DFT results

Task: estimate the r2SCAN+rVV10 result for a (-111)-oriented surface of Sb7(PF6)F34 (P-1).
Answer: surface formation energy 0.13 J/m^2

Task: estimate the r2SCAN result for AgCr3O8 (C2/m).
Answer: average volume per atom 13.3 Å³/atom

Q: What does r2SCAN+rVV10 give for a (100)-oriented surface of Ca5Sn2As6 (Pbam)?
A: The surface formation energy is 0.65 J/m^2.

Q: What does HSE06+D3 give for ordered Cd0.2Zn0.8S (P3m1)?
A: The average volume per atom is 20.2 Å³/atom.

Task: estimate the r2SCANh result for PbSn15S32 (R-3m).
Answer: theoretical SOC-corrected band gap 1.65 eV, crystal density 4.40 g/cm3 and formation energy ΔE_cp relative to the most competing phases 30 meV atom⁻¹

Task: estimate the r2SCAN result for GdAu (Cmcm).
Answer: net spin moment 0.00 Bohr magnetons per atom

Q: What does r2SCAN+rVV10 give for a (01-12)-oriented surface of Pd3Te8 (R-3)?
A: The surface formation energy is 0.54 J/m^2.

Task: estimate the PBE0 result for reidite (ZrSiO4) (I41/a).
Answer: average volume per atom 9.8 Å³/atom
In the lab, it shows a volume of 10.09 Å³/atom (diffraction).

Q: What does the study of a defect (r2SCAN+rVV10, against HSE06's band edges, with one trapped carrier's self-interaction removed) give for Sb on Si's site in dehydroxylated pyrophyllite (Al2Si4O11) (P-1)?
A: The mid-gap defect formation energy in the most favourable chemical-potential limit is 1.99 eV.

Task: estimate the r2SCAN result for La3ZnAlS7 (P63).
Answer: net spin moment 0.00 Bohr magnetons per atom

Q: What does r2SCAN give for CaMg8Ni4 (I4/mmm)?
A: The average volume per atom is 17.5 Å³/atom.

Q: What does r2SCAN give for the (20-1) surface of Sr8LaZr7O24 (P-1)?
A: The surface formation energy is 1.11 J/m^2.

Task: estimate the r2SCAN+rVV10 result for a (102)-oriented surface of ordered Mg0.75Hg0.25S (I-42m).
Answer: ionization potential (IP) 6.45 eV

Task: estimate the r2SCAN result for CuPt3(SO4)4 (P-1) (remark: the magnetic order is undecided).
Answer: net spin moment 0.04 Bohr magnetons per atom

Task: estimate the r2SCAN result for Ni8Ir2Ge (C2/m).
Answer: largest atom-resolved magnetic moment 0.64 μB, magnetization 0.43 T, spin polarization ratio at the Fermi energy (absolute value) 52 % and magnetic energy difference ΔE = E_other − E_FM (lowest-energy other order) 7 meV per magnetic atom

Q: What does r2SCAN give for Ho3Ge2Si3 (P-62c)?
A: The ΔE_f is -0.70 eV per atom.